compound  space group  case  measured  method  remark  result
rhombohedral InGa6As7  R3m, #160  at a pressure of 2 GPa  -  DFT (PBEsol)  -  cell length a 4.008 angstrom; cell length c 68.86 angstrom; ρ 5.501 g/cm^3; mean NN distance 2.438 angstrom; shortest In–neighbor distance in the first coordination shell 2.537 angstrom; distance from indium to the furthest atom in its first coordination sphere 2.600 angstrom
ScTe  P63/mmc  +3% uniaxial strain along [11-20]  unstrained ScTe (P63/mmc): volume = 24.71 Å³/atom (293 K, diffraction)  PET-OMAD-S (machine-learned potential)  -  cell volume per atom 24.6 Å3/atom
orthorhombic Fe2PdNi  Pmm2, #25  -  -  DFT (PBEsol)  -  cell volume per atom 12.1 Å3/atom
cubic Eu3Pd20Si6  Fm-3m, #225  -  -  PBE+U  -  cell volume per atom 16.6 Å3/atom
cubic BaTiO3  Pm-3m  -1% uniaxial strain along [111]  -  PET-MAD-S 1.6 (machine-learned potential)  -  strain energy per atom 1.233 meV/atom; tension-positive uniaxial stress -3.096 GPa
hexagonal ZrN (zirconium nitride)  P63/mmc, #194  -  -  SCAN  -  mean density of states in a window of roughly ±0.2 eV centred on EF 0.261 states/eV per atom
tetragonal In3AlP4  I-42m, #121  -  -  PET-OMat-S (machine-learned potential)  -  cell volume per atom 24.8 Å3/atom
monoclinic MgAlSe2I  P2/m, #10  -  -  DFT (PBEsol)  without LO-TO splitting  maximum zone-center phonon frequency (no LO-TO splitting) 374 cm^-1
B2 RuHf  Pm-3m  -  -  r2SCAN meta-GGA  doubtful  elastic stiffness coefficient c11 415.1 GPa; Hill-averaged Poisson ratio 0.280; speed of sound (longitudinal, polycrystalline) 5.086 km s⁻¹
orthorhombic CoCuZn4Hg4  Cmm2, #35  -1.2% strain applied along the [100] axis  -  DFT (PBE)  -  cell length a 5.940 angstrom; b lattice parameter 8.359 angstrom; cell length c 16.62 angstrom; ρ 9.551 g/cm^3; mean NN distance 2.512 angstrom; shortest Cu–neighbor distance in the first coordination shell 2.447 angstrom
Pt2Al  P63/mmc  -  -  r2SCAN meta-GGA  -  ρ 15.66 g/cm^3; mean NN distance 2.576 angstrom; cell length a 4.294 angstrom; cell length c 5.538 angstrom; mean bond length between the Pt site and its 14 nearest neighbours 2.885 angstrom
ScSbSeTe2  -  two-dimensional crystal  -  DFT (PBEsol)  -  frequency of the lowest Γ-point optical mode (negative values denote imaginary frequencies) 53.17 cm^-1
monoclinic CdSn2Se2Te  C2/c, #15  C2-type order, 56% pairs of dissimilar atoms  -  DFT (PBEsol)  -  mean density of states in a window of roughly ±0.4 eV centred on EF 0.145 states/eV per atom; relative energy E_rel (reference: Imm2 ordering) -5.726 meV/atom
zincblende gallium phosphide  -  -  static permittivity = 11.1 (zincblende, 298 K)  DFT (PBEsol)  -  static relative permittivity 12.7
In4S5Se  C2  +0.8% biaxial strain in the (010) plane  -  DFT (PBE)  -  strain energy per atom 0.605 meV/atom; average in-plane normal stress (+ tensile, − compressive) 0.677 GPa
orthorhombic ZrCuAl4  Cmme, #67  -  -  DFT (PBE)  -  mean density of states in a window of roughly ±0.4 eV centred on EF 0.548 states/eV per atom
GaLuO3  R3c  -  -  DFT-LDA  -  calculated E_gap 3.37 eV
NbMo3As4  Pm  +1% biaxial strain in the (001) plane, other dimensions held  -  PET-MAD-S 1.6 (machine-learned potential)  -  strain energy per atom 2.956 meV/atom; average in-plane normal stress (+ tensile, − compressive) 2.776 GPa
rhombohedral Fe6TeSe5  R3, #146  at a pressure of 2 GPa  -  DFT (PBE)  -  maximum site-projected spin moment 2.721 μB
Ge2InSbTe5  Cm  +4.5% biaxial strain in the (100) plane, other dimensions held  -  DFT (PBE)  -  strain energy per atom 22.62 meV/atom; average in-plane normal stress (+ tensile, − compressive) 2.107 GPa
tetragonal In2PAs  P-4m2, #115  -  -  r2SCAN meta-GGA  -  modulus of rigidity (Hill average) 31.50 GPa; Young's modulus (Voigt–Reuss–Hill average) 81.00 GPa; elastic stiffness coefficient c11 112.2 GPa; elastic stiffness coefficient c12 27.72 GPa; elastic stiffness coefficient c13 49.26 GPa
monoclinic SiCl3  C2/m, #12  -  -  SevenNet-l3i5+D3(BJ) (machine-learned potential)  -  frequency of the lowest Γ-point optical mode (negative values denote imaginary frequencies) 24.74 cm^-1
rhombohedral Au4SnSb  R3, #146  -  -  r2SCAN meta-GGA  -  mean density of states in a window of roughly ±0.2 eV centred on EF 0.374 states/eV per atom
MgO  Fm-3m  +1.5% uniaxial strain along [110], other dimensions held  -  GLLB-SC  -  harmonic mean of the directional hole effective masses 1.095 mₑ